| compound | symmetry | case | method | remark | result | experimental value |
|---|---|---|---|---|---|---|
| MgMnIn4S8 | R3m | - | r²SCAN | not the ground state | computed max. energy gap near E_F 0.270 eV; computed energy of the lowest unoccupied state relative to the highest occupied state 0.270 eV | - |
| MnC2N2S2 | P-1 | neutral S vacancy, 28-atom cell | DD-RSH-CAM | - | computed max. energy gap near E_F 5.083 eV; computed energy of the lowest unoccupied state relative to the highest occupied state 5.083 eV; net spin magnetic moment per cell 0.000 μB; maximum local spin moment 4.632 μB | undoped MnC2N2S2 (C2/m): band gap 4.2 eV (powder, diffuse reflectance) |
| H4MnPO5F | P-1 | - | PBE0-1/3 | - | computed max. energy gap near E_F 6.870 eV; computed energy of the lowest unoccupied state relative to the highest occupied state 6.870 eV; maximum local spin moment 4.648 μB | - |
| InGaAlSb3 | P2, no. 3 | substitutional Tl impurity at the Ga site, 1 in every 4 substituted | HSE | - | computed max. energy gap near E_F 0.724 eV; computed energy of the lowest unoccupied state relative to the highest occupied state 0.724 eV | - |
| CaFeSbO5 | C2/c | Mn substituting for Fe, 1 in 4 | HSE | - | computed max. energy gap near E_F 2.791 eV; computed energy of the lowest unoccupied state relative to the highest occupied state 2.791 eV; net spin magnetic moment per cell 1 μB; maximum local spin moment 3.970 μB | - |
| NaLiZnO2 | P3m1, no. 156 | substitutional Cu impurity at the Zn site, 1 in every 9 substituted | r²SCAN | - | computed max. energy gap near E_F 1.138 eV; computed energy of the lowest unoccupied state relative to the highest occupied state 0.673 eV | - |
| MgCdTe2 | Pmm2, no. 25 | substitutional Bi impurity at the Te site (site 6 of 6), 16.7% Bi substitution | PBE0 | doubtful | computed max. energy gap near E_F 0.283 eV; net spin magnetic moment per cell 0.333 μB; maximum local spin moment 0.169 μB | - |
| θ-Al2O3 | C2/m | Ni substituting for Al (4-fold site), 1 in 16 | GGA-PBEsol | doubtful | computed max. energy gap near E_F 2.843 eV | undoped Al2O3 (θ, C2/m): band gap 7.4 eV |
| InAlCl6 | - | sheet | r2SCAN+D3(BJ)-ATM | - | computed max. energy gap near E_F 4.590 eV; computed energy of the lowest unoccupied state relative to the highest occupied state 4.590 eV | - |
| Mg4HfSnO8 | F-43m, no. 216 | - | DD-r2SCANH | - | computed max. energy gap near E_F 5.925 eV; computed energy of the lowest unoccupied state relative to the highest occupied state 5.925 eV | - |
| zincblende SiGe | - | substitutional Zn impurity at the Si site, 1 in every 27 substituted | HSE | - | computed max. energy gap near E_F 0.541 eV; maximum local spin moment 0.136 μB | Si0.5Ge0.5 (alloy, amorphous): optical gap 1.45 eV (film, hydrogenated a-Si,Ge:H, about 50 at.% Ge, glow discharge, Tauc plot) |
| pseudowollastonite-type SrSiO3 | - | substitutional Sb impurity at the Si site (site 2 of 2), 1 in every 6 substituted | rSCAN | - | computed max. energy gap near E_F 1.749 eV; computed energy of the lowest unoccupied state relative to the highest occupied state 1.223 eV | - |